Computed values

| compound | symmetry | system | method | result | measured |
|---|---|---|---|---|---|
| tetragonal CuZrSiP | P4/nmm, no. 129 | - | r2SCAN | a 3.578 Å; c-axis length 9.510 Å; crystallographic density D_x 5.834 g/cm³; average nearest-neighbor distance ⟨d_NN⟩ 2.513 Å | a = 3.567, c = 9.447 Å |
| tetragonal CrCu₂Se₄ | I-42m, no. 121 | -1% uniaxial strain along [001] | r²SCAN+rVV10 | a 5.393 Å; c-axis length 10.44 Å; crystallographic density D_x 5.415 g/cm³; average nearest-neighbor distance ⟨d_NN⟩ 2.292 Å; shortest Cu–X distance (X in the first shell) 2.363 Å; maximum first-shell Cu–neighbour separation r_max 2.363 Å | - |
| cubic GaYBr₆ | Fm-3m, no. 225 | - | r2SCAN | a 10.62 Å; crystallographic density D_x 3.541 g/cm³; average nearest-neighbor distance ⟨d_NN⟩ 2.564 Å | - |
| tetragonal Mo₄V₃ | I4/mmm, no. 139 | -1.5% biaxial strain in the (110) plane | r2SCAN | a 3.082 Å; c-axis length 21.19 Å; crystallographic density D_x 8.859 g/cm³; average nearest-neighbor distance ⟨d_NN⟩ 2.618 Å; shortest V–X distance (X in the first shell) 2.610 Å; maximum first-shell V–neighbour separation r_max 2.692 Å | - |
| MoS2 | P-6m2 | - | HSE06+D3 | a 3.134 Å; c-axis length 19.22 Å; crystallographic density D_x 4.877 g/cm³; average nearest-neighbor distance ⟨d_NN⟩ 2.381 Å; shortest Mo–X distance (X in the first shell) 2.381 Å; maximum first-shell Mo–neighbour separation r_max 2.381 Å | MoS2 (hexagonal, P63/mmc): density = 5060 kg/m³, or 5.06 g/cm³ (298 K) |
| hexagonal Ti₃GeN₂ | P6₃/mmc, no. 194 | -2.25% biaxial strain in the (11-20) plane | r2SCAN | a 2.967 Å; c-axis length 17.48 Å; crystallographic density D_x 5.972 g/cm³; average nearest-neighbor distance ⟨d_NN⟩ 2.164 Å; shortest Ge–X distance (X in the first shell) 2.643 Å; maximum first-shell Ge–neighbour separation r_max 3.057 Å | - |
| hexagonal Ir₆WTa | P-6m2, no. 187 | +1% biaxial strain in the (0001) plane | r2SCAN | a 5.596 Å; c-axis length 4.398 Å; crystallographic density D_x 21.14 g/cm³; average nearest-neighbor distance ⟨d_NN⟩ 2.724 Å; shortest Ta–X distance (X in the first shell) 2.748 Å; maximum first-shell Ta–neighbour separation r_max 2.798 Å | - |
| trigonal Ga₃Mn₂ | P-3m1, no. 164 | -3.6% biaxial strain in the (0001) plane | PBEsol | a 3.945 Å; c-axis length 4.997 Å; crystallographic density D_x 7.867 g/cm³; average nearest-neighbor distance ⟨d_NN⟩ 2.403 Å; shortest Ga–X distance (X in the first shell) 2.352 Å; maximum first-shell Ga–neighbour separation r_max 2.961 Å | - |
| orthorhombic Mo₄W₃ | Fmm2, no. 42 | - | r2SCAN | a 3.162 Å; unit-cell parameter b 4.477 Å; c-axis length 31.29 Å; crystallographic density D_x 14.03 g/cm³; average nearest-neighbor distance ⟨d_NN⟩ 2.735 Å; shortest W–X distance (X in the first shell) 2.737 Å | - |
| monoclinic PdTa₂S₆ | C2/m, no. 12 | -0.75% biaxial strain in the (001) plane | r²SCAN+D3(BJ) | a 11.74 Å; unit-cell parameter b 3.252 Å; c-axis length 9.967 Å; crystallographic density D_x 6.375 g/cm³; average nearest-neighbor distance ⟨d_NN⟩ 2.397 Å; shortest Ta–X distance (X in the first shell) 2.473 Å | PdTa2S6 (C2/m): a = 11.787, b = 3.272, c = 9.971 Å (diffraction, on the paper's own axes) |
| ScMn2Al5 | I4/mmm | - | PBEsol | a 3.923 Å; c-axis length 15.46 Å; crystallographic density D_x 4.045 g/cm³; average nearest-neighbor distance ⟨d_NN⟩ 2.584 Å | - |
| trigonal Al₂Co₃Mn | P-3m1, no. 164 | - | r2SCAN | a 4.008 Å; c-axis length 9.837 Å; crystallographic density D_x 6.933 g/cm³; average nearest-neighbor distance ⟨d_NN⟩ 2.437 Å | - |
| Cd3HgS2Se2 | R3m | -0.8% biaxial strain in the (11-20) plane | HSE06 | a 4.242 Å; c-axis length 41.46 Å; crystallographic density D_x 5.813 g/cm³; average nearest-neighbor distance ⟨d_NN⟩ 2.584 Å; shortest Cd–X distance (X in the first shell) 2.543 Å; maximum first-shell Cd–neighbour separation r_max 2.655 Å | - |
| monoclinic PtC₂O₄ | P2₁/c, no. 14 | - | r²SCAN+rVV10 | a 4.800 Å; c-axis length 6.136 Å; crystallographic density D_x 5.518 g/cm³; average nearest-neighbor distance ⟨d_NN⟩ 1.376 Å; cell angle beta (conventional cell) 123.9 deg | - |
| PbHgTe2 | P4/mmm | - | r2SCAN | a 4.283 Å; c-axis length 13.73 Å; crystallographic density D_x 8.742 g/cm³; average nearest-neighbor distance ⟨d_NN⟩ 3.152 Å | - |
| tetragonal Mo₃Nb₅ | P4/mmm, no. 123 | - | r2SCAN | a 3.232 Å; c-axis length 13.02 Å; crystallographic density D_x 9.189 g/cm³; average nearest-neighbor distance ⟨d_NN⟩ 2.775 Å; shortest Nb–X distance (X in the first shell) 2.766 Å; maximum first-shell Nb–neighbour separation r_max 3.329 Å | - |